Simulation summary

Within r²SCAN+rVV10, In15Se14 (space group No. 148) is found to have a volume per atom of 30.8 A^3/atom.
InZr3N2 (space group P63/mmc) was studied in r²SCAN, where its incompressibility equals 169 GPa.
Sc3CO2 (space group No. 71) was studied in r²SCAN, where its net magnetization equals 0.00 Bohr magnetons per atom.
Within r²SCAN, Ti2Co3Ni3 (space group Pmmm) is found to have a mass per unit volume of 8.13 g/cm3, an E_hull (compound itself excluded from the hull) of 24 meV atom⁻¹, a cohesion energy of 5.00 eV atom⁻¹ and a total DOS at the Fermi energy of 0.32 per eV per atom.
Within r²SCAN+U+rVV10, Sr7MnTaW7O32 (space group No. 1) is found to have a modulus of rigidity of 32 GPa and a Young's modulus of elasticity of 83 GPa.
Cu3Zr8N12 (space group No. 166) was studied in r²SCAN, where its mass per unit volume equals 5.70 g/cm3, its E_hull (compound itself excluded from the hull) equals 129 meV atom⁻¹, its cohesion energy equals 6.32 eV atom⁻¹ and its total DOS at the Fermi energy equals 0.56 per eV per atom.
Mo2N3(11-2) surface (space group No. 8) was studied in r²SCAN, where its surface energy equals 1.99 J/m².
silicon(IV) selenide (space group No. 164) was studied in r²SCAN+rVV10, where its volume per atom equals 21.7 A^3/atom. Experimentally, SiSe2 (Ibam) has a volume of 28.28 Å³/atom (diffraction).
YMgSiO4F (space group No. 15) was studied in r²SCAN+rVV10, where its formation enthalpy equals -3.57 eV atom⁻¹.
Within r²SCAN, InBO3 (space group P-62c) is found to have an incompressibility of 123 GPa. Measurements on InBO3 (R-3c) find a bulk modulus of 158 GPa (synchrotron powder XRD in a diamond anvil cell at room temperature).
Within r²SCAN+rVV10, SbC2N2F5(010) surface (space group No. 63) is found to have a surface energy of 0.13 J/m².
2H-barium nickel trioxide was studied in r²SCAN, with faces that a learned potential relaxed and DFT didn't, where its energy of formation of a 5 nm nanocrystal based on surface slabs optimised with an ML potential instead of DFT equals -1.841 eV atom⁻¹.